## K₃SmGa₃B₁₂S₁₂I in P6₃22, #182
revPBE results
volume: 22.3 Å³ per atom
measured: volume 21.05 Å³/atom (293 K, diffraction)

## AsI₃ in R3̄, #148
r2SCAN results
volume: 42.1 Å³ per atom
measured: volume 40.19 Å³/atom (diffraction)

## InP
HSE06+D3 results
volume: 24.8 Å³ per atom
measured: volume 25.27 Å³/atom (diffraction)

## AlB2-type ErSi₂
revPBE+D3 results
volume: 17.7 Å³ per atom

## rock salt SnTe
r2SCAN results
volume: 32.3 Å³ per atom
measured: volume 31.55 Å³/atom (diffraction)

## pyrochlore Nd₂Zr₂O₇
r2SCAN+D4 results
volume: 13.9 Å³ per atom
measured: volume 13.86 Å³/atom (diffraction)

## GaBr₃ in P2₁/c, #14
rev-vdW-DF2 results
volume: 32.1 Å³ per atom
measured: volume 32.76 Å³/atom (diffraction)

## LiGaS₂ in Pna2₁, #33
HSEsol results
volume: 19.6 Å³ per atom
measured: volume 20.01 Å³/atom (diffraction)